Calculated properties

We ran r2SCANh on Ti$_{3}$SnO$_{8}$ [P2] (+0.75% uniaxial strain along [100]) and found that its theoretical minimum direct band gap is 3.864 eV. We ran HSE06+D3 on SiNH$_{6}$F [R3m] and found that its theoretical minimum direct band gap is 6.641 eV and its median of the optical transition energies is 12.06 eV. We ran revM06 on SnPb$_{2}$STe$_{2}$ [Imm2] and found that its theoretical minimum direct band gap is 1.734 eV. Experimentally, unstrained GaN (2H, P63mc) has a band gap of 3.39 eV (direct). When rocksalt gallium nitride (+1.5% biaxial strain in the (110) plane, other dimensions held) is calculated with DD-RSH-CAM, the theoretical minimum direct band gap is 3.769 eV. We ran HSE06 hybrid DFT on PbS$_{2}$ (lead(IV) sulfide) [P6$_{3}$mc] (on the lattice of SnS2) and found that its theoretical minimum direct band gap is 1.002 eV. We ran optB88-vdW on C$_{6}$H$_{10}$Cl$_{4}$N$_{4}$Pt [P$\bar{1}$] (at 1 GPa) and found that its theoretical minimum direct band gap is 2.346 eV. We ran r2SCAN+rVV10 on Cd$_{2}$Mg$_{6}$S$_{5}$Te$_{3}$ [P3m1] (-0.5% biaxial strain in the (0001) plane) and found that its theoretical minimum direct band gap is 0.916 eV. We ran HSE06 hybrid DFT on Lu3BiO6 [R-3] and found that its theoretical minimum direct band gap is 3.826 eV. As measured, Cu3PSe4 (Pmn21) has a band gap of 1.35 eV (optical band gap). When Cu$_{3}$PSe$_{4}$ (copper selenophosphate) [I$\bar{4}$2m] is calculated with HSE06 hybrid DFT, the theoretical minimum direct band gap is 1.301 eV and the hole effective mass (harmonic mean over directions) is 0.310 mₑ. We ran HSE06 hybrid DFT on PbO$_{2}$ (lead dioxide) [Pnma] (+3% uniaxial strain along [010]) (remark: doubtful) and found that its theoretical minimum direct band gap is 0.492 eV. We ran PBEsol0 on Sr$_{4}$Al$_{6}$O$_{12}$Te [I$\bar{4}$3m] and found that its theoretical minimum direct band gap is 4.414 eV. We ran MN12-SX on Mg3ZnSe2Te2 [R3m] and found that its theoretical minimum direct band gap is 2.241 eV. When Ge$_{2}$HgS$_{2}$Te [P$\bar{3}$m1] (at 4.5 GPa) is calculated with HSE06 hybrid DFT (remark: doubtful), the theoretical minimum direct band gap is 1.124 eV. We ran HSE06 hybrid DFT on Sr2GeF8 [C2/m] and found that its theoretical minimum direct band gap is 7.593 eV. We ran RS-DDH on Rb$_{3}$TcO$_{4}$ [I$\bar{4}$2m] (+2% uniaxial strain along [100], other dimensions held) and found that its theoretical minimum direct band gap is 3.703 eV. We ran GW (G0W0 from r2SCAN) on KPH [P1] (-3% uniaxial strain along [100]) and found that its theoretical minimum direct band gap is 3.556 eV. Experimentally, LiO (P63/mmc) has an optical gap of 3.0 eV (powder, 295 K, UV/Vis diffuse reflectance). We ran HSE06 hybrid DFT on Föppl-structure lithium peroxide and found that its theoretical minimum direct band gap is 4.623 eV and its hole effective mass (harmonic mean over directions) is 3.049 mₑ. In the lab, Cd0.75Hg0.25Te (alloy, F-43m) shows an optical gap of 1.15 eV (film, electrodeposited as x = 0.72, annealed at 300 C with Hg loss, optical absorption). We ran GW (G0W0 from r2SCAN) on Cd3HgTe4 [Fmm2] (-0.75% uniaxial strain along [110]) and found that its theoretical minimum direct band gap is 1.117 eV. When CTe$_{2}$ (carbon ditelluride) [Pbcn] is calculated with HSE06+D3, the theoretical minimum direct band gap is 1.601 eV and the hole effective mass (harmonic mean over directions) is 0.491 mₑ. When AsSeF [P21] is calculated with HISS, the theoretical minimum direct band gap is 2.630 eV and the hole effective mass (harmonic mean over directions) is 0.771 mₑ. We ran GLLB-SC on HgZn$_{4}$SeTe$_{4}$ [Cm] (at 6 GPa) and found that its theoretical minimum direct band gap is 1.357 eV. As measured, BiGaTeO6 (P312) has a band gap of 3.49 eV (298 K, UV-vis diffuse reflectance). We ran SCAN+rVV10 on BiGaTeO$_{6}$ [P312] and found that its theoretical minimum direct band gap is 2.816 eV. We ran Hartree-Fock on Ga$_{6}$AsSb$_{5}$ [R3] and found that its theoretical minimum direct band gap is 5.684 eV. When SrPbTeO6 [P312] is calculated with r2SCAN meta-GGA, the theoretical minimum direct band gap is 2.407 eV. We ran r2SCAN+D3(BJ) on C$_{5}$As$_{4}$ [R3c] and found that its theoretical minimum direct band gap is 2.148 eV. When MgCdSn$_{4}$O$_{6}$ [Pm] (+1% biaxial strain in the (001) plane) is calculated with r2SCAN+D3(BJ), the theoretical minimum direct band gap is 1.329 eV. When LaVO$_{4}$ (lanthanum vanadate) [I4$_{1}$/a] is calculated with MS2, the theoretical minimum direct band gap is 3.518 eV. When Cd$_{3}$ZnS$_{2}$Te$_{2}$ [Pmm2] is calculated with PBE0, the theoretical minimum direct band gap is 2.179 eV. Experiment gives Ba2BiTaO6 (R-3) a band gap of 3.2 eV (film, 40 nm, optical absorption). We ran GW (G0W0 from PBEsol) on rhombohedral Ba$_{2}$BiTaO$_{6}$ (at 4 GPa) and found that its theoretical minimum direct band gap is 3.510 eV and its median of the optical transition energies is 8.163 eV. As measured, BN (hexagonal (layered), P63/mmc) has a smallest direct gap of 6.42 eV (film, 300 K, photocurrent excitation spectroscopy). We ran LDA (VWN) on h-boron nitride [P6$_{3}$/mmc] (+0.5% uniaxial strain along [1-100]) and found that its theoretical minimum direct band gap is 3.389 eV. When MgSc2SnO6 [P-3m1] is calculated with SCAN0, the theoretical minimum direct band gap is 2.965 eV and the median of the optical transition energies is 10.39 eV. We ran HSE06 hybrid DFT on CsPH [C2/m] (on the lattice of CsAsH) and found that its theoretical minimum direct band gap is 1.694 eV.